DFT results

PBEsol run on MAX-phase V2CGe, pressure: 9 GPa finished: phonon-limited in-plane resistivity ρ_ab at 300 K = 18.82 uOhm cm, phonon-limited resistivity along the c axis at 300 K = 23.69 uOhm cm, λ = 0.416, electron mean free path λ (300 K) = 5.438 nm [lab value: V2CGe (P63/mmc) at ambient pressure: resistivity 21 μΩ cm (295 K)]
PBEsol run on MoRu5 in P-62m finished: phonon-limited in-plane resistivity ρ_ab at 300 K = 14.03 uOhm cm, phonon-limited resistivity along the c axis at 300 K = 14.74 uOhm cm, λ = 0.447, electron mean free path λ (300 K) = 6.032 nm
r²SCAN run on GaAl2N2P in P3m1 (remark: doubtful) finished: phonon-limited in-plane resistivity ρ_ab at 300 K = 32.99 uOhm cm, phonon-limited resistivity along the c axis at 300 K = 43.35 uOhm cm, λ = 0.167, electron mean free path λ (300 K) = 48.75 nm
r²SCAN run on ZrTi3B2S2 in P3m1 finished: phonon-limited in-plane resistivity ρ_ab at 300 K = 20.88 uOhm cm, phonon-limited resistivity along the c axis at 300 K = 124.8 uOhm cm, λ = 0.369, electron mean free path λ (300 K) = 4.982 nm